Computed values

1. tetragonal Cr1 N3 Nb1 Zr1 (#107): SevenNet-0 (machine-learned potential) lowest Γ-point phonon frequency excluding acoustic modes (imaginary reported as negative) 72.70 1/cm
2. FeRh4AgGa2 (P4/mmm): r²SCAN volume per atom 14.0 A^3/atom
3. tetragonal Cu1 Mn1 Zn6 (#123), +2% biaxial strain parallel to (001): GGA-PBEsol density of states within about 0.2 eV of the Fermi energy 0.330 states/eV per atom, spin polarization near the Fermi level -20.09 %, maximum spin magnetic moment on a single atom 2.983 μ_B, elastic strain energy 2.641 meV per atom, half-trace of the in-plane stress tensor (compression negative) 1.566 GPa
4. rhombohedral Al3 In2 N3 P2 (#160), -1.5% uniaxial strain parallel to [0001]: PET-OMAD-S (machine-learned potential) volume per atom 15.7 A^3/atom
5. tetragonal Cu2 K1 O4 P1 (#121): GGA-PBEsol CBM effective mass 0.42 m_e
6. B2 VRu (Pm-3m), at 8 GPa: HISS volume per atom 12.7 A^3/atom; vs expt.: VRu (Pm-3m) at ambient pressure: volume 13.37 Å³/atom (diffraction)
7. YPt2Sb (P63/mmc): MS0 volume per atom 19.9 A^3/atom
8. hexagonal Co7 Pd1 (#187), -0.5% biaxial strain parallel to (10-10): MEAM (force field) elastic strain energy 0.776 meV per atom, half-trace of the in-plane stress tensor (compression negative) -2.123 GPa
9. triclinic C8H7BrO2 (#2), -2% biaxial strain parallel to (001): rVV10 calculated lowest direct bandgap 2.178 eV
10. cubic Be1 S4 Zn3 (#215): r²SCAN volume per atom 18.2 A^3/atom
11. CsKZn2P2 (P-3m1): r²SCAN calculated lowest direct bandgap 1.190 eV
12. orthorhombic Hf4 O11 Sr4 (#38): GGA-PBEsol volume per atom 14.1 A^3/atom